{"formula": "orthorhombic ordered ZnS0.6Se0.4", "sg": "Imm2", "xc": "PBEsol", "volume [Å³ per atom]": 20}
{"formula": "tetragonal ZrScTi2Ni8Al4", "sg": "I4/mmm", "xc": "r²SCAN", "volume [Å³ per atom]": 13}
{"formula": "Ag5Cu4", "sg": "Fmmm", "xc": "PBEsol", "volume [Å³ per atom]": 14}
{"formula": "tetragonal AgGaTe2", "sg": "I-42d", "xc": "PBEsol", "volume [Å³ per atom]": 30, "observed": "volume 29.51 Å³/atom (diffraction)"}
{"formula": "monoclinic K2CdCl4", "sg": "C2/m", "xc": "r²SCAN+D3(BJ)", "remark": "doubtful: it relaxed to a cell whose proportions differ from the given one's by over 8%", "volume [Å³ per atom]": 26}
{"formula": "orthorhombic Mn2Fe2Co3", "sg": "Imm2", "xc": "MACE-MPA-0 (machine-learned potential)", "volume [Å³ per atom]": 11}
{"formula": "rhombohedral Cr2Pd2C", "sg": "R-3m", "xc": "r²SCAN", "volume [Å³ per atom]": 12}
{"formula": "monoclinic BaAg2SnS2Se2", "sg": "C2", "xc": "HSE06", "volume [Å³ per atom]": 27}